Calculated properties

Task: estimate the G0W0 with spin-orbit coupling result for ordered CdTe0.8Se0.2 in P3m1.
Answer: computed band gap 1.1 eV
In the lab, CdTe0.8Se0.2 (alloy, F-43m) shows a band gap of 1.43 eV (photoluminescence).

Task: estimate the r²SCAN result for Zr2PdAl2 in P4/mbm.
Answer: computed band gap 0.0 eV

Q: What does HSEsol give for Pb11MgSn4Te16 in Cm?
A: The computed band gap is 0.3 eV.

Q: What does G0W0 with spin-orbit coupling give for AgIrS2 in P21/m?
A: The computed band gap is 1.6 eV.

Q: What does PBEsol give for CaYNi2Ge2 in P-3m1?
A: The computed band gap is 0.0 eV.

Q: What does HSE06 give for AcGaN in R-3m?
A: The computed band gap is 0.0 eV.

Task: estimate the DD-r²SCANH with spin-orbit coupling result for wolframite-type MgWO4.
Answer: computed band gap 6.0 eV
As measured, it has a band gap of 4.95 eV (77 K, excitation threshold of thermally stimulated luminescence).

Q: What does HSEsol give for Cu8Mg4Ge4Te15Cl in Cm?
A: The computed band gap is 0.4 eV.

Q: What does HSE06 give for ordered Hg0.5Cd0.5O in C2/m?
A: The computed band gap is 1.9 eV.

Q: What does GW (G0W0@r²SCAN) give for SrSnTeO6 in P312 (start: r²SCAN)?
A: The computed band gap is 5.6 eV.

Task: estimate the r²SCAN+D4 result for MoO2Br2 in Cc.
Answer: computed band gap 1.6 eV

Task: estimate the r²SCAN0 result for Bi2TiO5 in Cmc2_1.
Answer: computed band gap 5.0 eV